Computed values

PET-MAD-S 1.6 (machine-learned potential) gives W5Ge3Si7 in Fmm2, orthorhombic a Voigt–Reuss–Hill shear modulus of 161.9 GPa and a polycrystalline Young's modulus (Hill) of 379.3 GPa.
PBEsol predicts that Nb2CAl MAX phase in P6_3/mmc, hexagonal has a cell volume per atom of 14.3 Å^3/atom.
vdW-DF-C09 predicts that Hg4GaVO8 in F222, orthorhombic (remark: doubtful: the differences between the cells may be largely numerical noise or rounding) has a hole conductivity effective mass (directional harmonic mean) of 2.526 m₀.
PBE gives TiTaNbN3 in C2/m an electronic DOS in a window of about ±0.4 eV centered on the Fermi energy of 0.439 states/eV per atom.
WC predicts that BaSi2 in P-3m1 (on the lattice of CaSi2) (remark: doubtful) has an average band velocity magnitude at EF of 5.918 10⁵ m/s.
PBE+D3(BJ) gives a 2D sheet of Zr4SSeTe6 an electronic DOS in a window of about ±0.2 eV centered on the Fermi energy of 0.243 states/eV per atom.
PBEsol predicts that Nb3WC2 in Cm, monoclinic has a cell volume per atom of 13.4 Å^3/atom.
PBEsol predicts that zircon-type LuVO4 in I41/amd has a lowest zone-center optical phonon frequency (negative if imaginary) of 89.89 cm^-1, a mean clamped-ion dielectric constant of 4.505, a n∞ (orientational average) of 2.122 and a linear birefringence (e-ray index minus o-ray index) of 0.196.
RPBE predicts that a 2D sheet of ZrSnS2Se2 (remark: doubtful) has a work function φ of 6.16 eV.
GLLB-SC gives SrGeO3 in R32 a me* of 0.42 m₀.
LDA predicts that Zr2CN in P4/mmm (+2.25% uniaxial strain along [100]) has an electronic density of states at the Fermi level N(EF) of 0.244 states/eV per atom, an average band velocity magnitude at EF of 7.935 10⁵ m/s, an energy relative to the unstrained structure of 7.736 meV atom⁻¹ and a uniaxial stress σ (positive in tension) of 9.194 GPa.
PBEsol predicts that Pb2HfTiO6 in Fm-3m, cubic (-2.4% strain applied along the [110] axis) has a cell volume per atom of 12.9 Å^3/atom.
r2SCAN gives indium bismuthide in P6_3/mmc, hexagonal an average band velocity magnitude at EF of 8.583 10⁵ m/s and an energy relative to the P4/nmm phase of 73.32 meV atom⁻¹.
PBE predicts that SrCuPt in Imma, orthorhombic has an electronic DOS in a window of about ±0.2 eV centered on the Fermi energy of 0.262 states/eV per atom.
LDA+U gives K2TiWO6 in R3m, rhombohedral a hole conductivity effective mass (directional harmonic mean) of 1.474 m₀.
r2SCAN gives Ni2GeSi in P2_1, monoclinic (+1% equibiaxial strain in (001), other strain components zero) an electronic DOS in a window of about ±0.2 eV centered on the Fermi energy of 0.342 states/eV per atom, an energy relative to the unstrained structure of 2.587 meV atom⁻¹ and an average in-plane normal stress (+ tensile, − compressive) of 3.483 GPa.
MACE-MPA-0 (machine-learned potential) gives Ba3Ti2SnO9 in Cm, monoclinic a Voigt–Reuss–Hill shear modulus of 49.27 GPa, a polycrystalline Young's modulus (Hill) of 128.3 GPa, a ν (Hill average) of 0.302, a polycrystalline longitudinal sound velocity of 5.268 km/s, a transverse wave speed cT in a polycrystalline solid of 2.804 km/s and a Debye characteristic temperature from elastic data of 390.7 K.
LDA gives MoAg in Cmmm, orthorhombic (remark: doubtful) an average band velocity magnitude at EF of 5.563 10⁵ m/s.
LAK predicts that hexagonal nickel(II) selenide has an electronic DOS in a window of about ±0.2 eV centered on the Fermi energy of 0.610 states/eV per atom.
r²SCAN+D3(BJ) gives ruthenium(VIII) oxide in P-43n, cubic (at 1 GPa) a lattice parameter a of 8.200 Å, a ρ of 3.977 g/cc, a mean nearest-neighbor separation of 1.688 Å, a min. O–1NN distance of 1.688 Å, a maximum first-shell bond length around oxygen of 1.688 Å and a volumetric change of -5.104 %. Experiment gives RuO4 (monoclinic, C2/c) at ambient pressure a density of 3.29 g/cm³ (relative density).
PW91 predicts that IrCo3Si4 in R3, rhombohedral has a calculated band-gap energy of 0.00 eV.
PBE gives SiGe in Pmma a calculated minimum direct band gap of 0.597 eV.
PBE gives InAl4P3As2 in R3m (+2.4% biaxial strain in the (0001) plane) a lattice parameter a of 4.116 Å, a lattice constant c of 48.67 Å, a ρ of 3.248 g/cc, a mean nearest-neighbor separation of 2.431 Å, a min. As–1NN distance of 2.481 Å and a maximum first-shell bond length around arsenic of 2.668 Å.
PBE gives Ti4CoNi3Si4 in Pm (-2% biaxial strain in the (001) plane) a cell volume per atom of 12.8 Å^3/atom.
revPBE predicts that ScVMo2 in P2/m, monoclinic has a cell volume per atom of 16.6 Å^3/atom.
rev-vdW-DF2 gives B2 NbRu in Pm-3m a cell volume per atom of 15.7 Å^3/atom. Measurements on it find a volume of 16.14 Å³/atom (diffraction).
PBE predicts that cubic lanthanum aluminum oxide has a lattice parameter a of 3.812 Å, a ρ of 6.409 g/cc and a mean nearest-neighbor separation of 2.064 Å. Experimentally, it has a = 3.79 Å (E2_1 (perovskite type), listed as cubic, diffraction). Experimentally, LaAlO3 (rhombohedral perovskite, R-3c) has a density of 6.51 g/cm³.
PBE gives Pt2GeSi in P21/m a cell volume per atom of 16.2 Å^3/atom.
MACE-MPA-0 (machine-learned potential) gives ZrTiS4 in P-3m1 (remark: doubtful: it includes the strain energy of another functional's geometry) a ΔHf of -1.34 eV atom⁻¹.
PBE predicts that HfGeSi2O8 in P3m1 has a calculated minimum direct band gap of 3.907 eV.
PBE predicts that ScInN2 in Pmmn has a me* of 0.24 m₀.
PET-MAD-S 1.6 (machine-learned potential) gives Al2ScN3 in P3m1 (+4.5% uniaxial strain along [1-100]) a cell volume per atom of 11.9 Å^3/atom.